First-principles data

Task: estimate the r²SCAN+rVV10 result for Ba<sub>2</sub>AuSe (No. 59).
Answer: V/N 36.1 Å^3/atom

Task: estimate the r²SCAN result for Ti6MnIr5 (Cmmm).
Answer: V/N 14.6 Å^3/atom

Task: estimate the r²SCAN result for SrMgPdGa (No. 160).
Answer: V/N 24.8 Å^3/atom

Task: estimate the r²SCAN result for La<sub>2</sub>Ir<sub>4</sub>GaGe<sub>3</sub> (No. 115).
Answer: V/N 18.7 Å^3/atom

Q: What does r²SCAN+rVV10 give for KNaZrSe3 (C2/c)?
A: The V/N is 29.2 Å^3/atom.

Q: What does r²SCAN+rVV10 give for CsMgGaBr<sub>4</sub> (No. 11)?
A: The V/N is 33.6 Å^3/atom.

Task: estimate the r²SCAN result for Sr<sub>2</sub>Ga<sub>7</sub>Al (No. 115).
Answer: V/N 21.0 Å^3/atom

Task: estimate the r²SCAN result for WFe<sub>2</sub>B (No. 63).
Answer: V/N 10.6 Å^3/atom

Q: What does r²SCAN give for ZrTa2Ga (Cmcm)?
A: The V/N is 18.8 Å^3/atom.

Task: estimate the r²SCAN+rVV10 result for RbEuCl3 (R3c).
Answer: V/N 33.0 Å^3/atom

Task: estimate the r²SCAN result for CaLaY<sub>2</sub> (No. 166).
Answer: V/N 36.2 Å^3/atom

Task: estimate the r²SCAN result for BaLa<sub>7</sub>Mg<sub>5</sub>Nb<sub>3</sub>O<sub>24</sub> (No. 8).
Answer: V/N 12.7 Å^3/atom

Task: estimate the r²SCAN result for Zr<sub>6</sub>Rh<sub>5</sub>Au (No. 71).
Answer: V/N 18.1 Å^3/atom

Task: estimate the r²SCAN result for Y<sub>6</sub>C<sub>2</sub>O<sub>3</sub>N (No. 12).
Answer: V/N 14.9 Å^3/atom

Q: What does r²SCAN give for CuAg3In (P-1)?
A: The V/N is 17.0 Å^3/atom.

Experiment gives LaPt3 (Pm-3m) a volume of 16.91 Å³/atom (diffraction).
Q: What does r²SCAN give for LaPt<sub>3</sub> (No. 166)?
A: The V/N is 19.3 Å^3/atom.